MgAg4Al2 intermetallic [R-3m], (0001) surface plane, 20.8 Å thin film; DFT-r2SCAN; work function Φ: 3.89 eV
Ti2VMo2 intermetallic [R-3m], (0001) surface plane, 13.5 Å thin film; HSEsol; theoretical VBM–CBM gap: 0.00 eV
MgY2Zn3 [P-3m1], Sr substituting for Y (site 3 of 3), 1 in 12; SOGGA; D(E) averaged from about 0.4 eV below to about 0.4 eV above E_F: 0.529 states/eV per atom
BaAg2InSe4 [I-42m], (100) surface, 10.8 Å film; DFT-r2SCAN; surface energy per unit area: 0.39 J/m^2
lanthanum thallium telluride (LaTl5Te4) [C2/m]; DFT-HSE06; theoretical VBM–CBM gap: 1.36 eV
zirconium titanium nickel silicide (ZrTi2NiSi4) [Pm], Hf substitutional on Zr, 1 in every 4 substituted; DFT-PBEsol; ΔE_sub: 0.23 eV
calcium gold silver nitride (Ca4AuAgN2) [Pm]; DFT-r2SCAN; lattice constant a: 3.558 Å; unit cell dimension b: 4.906 Å; c: 9.284 Å
tetragonal STO; LDA+U; theoretical largest energy gap near the Fermi level: 2.334 eV; theoretical HOMO-LUMO energy gap ΔE_HL: 2.334 eV [measured: band gap 3.22 eV (perovskite, single crystal, 8 K, photoluminescence)]
A15 V3Au, As substitutional on vanadium, 1 in every 24 substituted; OFR2 (remark: doubtful: it includes the strain energy of another functional's geometry); ΔE_sub: 0.17 eV
Y2SiSe [P4/mmm], neutral Y vacancy (next to 2 Se and 4 Si), 32-site supercell, all Δμ = 0 relative to the elemental phases; TM (remark: doubtful: it includes the strain energy of another functional's geometry); formation energy: 5.30 eV
Mg2Ga2S5 [P-3m1], sheet, 1 layer; DFT (LDA); electron affinity: 4.22 eV
Hf4IrCo3 intermetallic [R-3m], neutral Co vacancy (site 1 of 2), 32-site supercell, all Δμ = 0 relative to the elemental phases; BEEF-vdW (remark: doubtful: it includes the strain energy of another functional's geometry); formation energy: 1.40 eV
Co4Ni3Ag intermetallic [P2/m], neutral Ag-on-Co antisite (next to 4 Ag, 6 Co and 2 Ni), calculated in a cell of 32 atoms; DFT-PBEsol; D(E) averaged from about 0.4 eV below to about 0.4 eV above E_F: 1.121 states/eV per atom; spin polarisation near the Fermi level: -70.02 %; net spin magnetization integrated over the cell: 32.62 μ_B; largest single-site spin moment (m_max): 1.760 μ_B
HfZrNb2Sn2 intermetallic [I4mm]; DFT-PBEsol; min. optical phonon freq. at Γ (imag. as negative): 76.06 1/cm
YScCSe (11-20) surface [R3m], 3.6 Å thin film; r2SCAN+rVV10; electron affinity: 2.30 eV
cubic double perovskite strontium aluminum niobate, Hf substitutional on Nb, 1 in every 4 substituted; DFT-PBEsol; ΔE_sub: 0.51 eV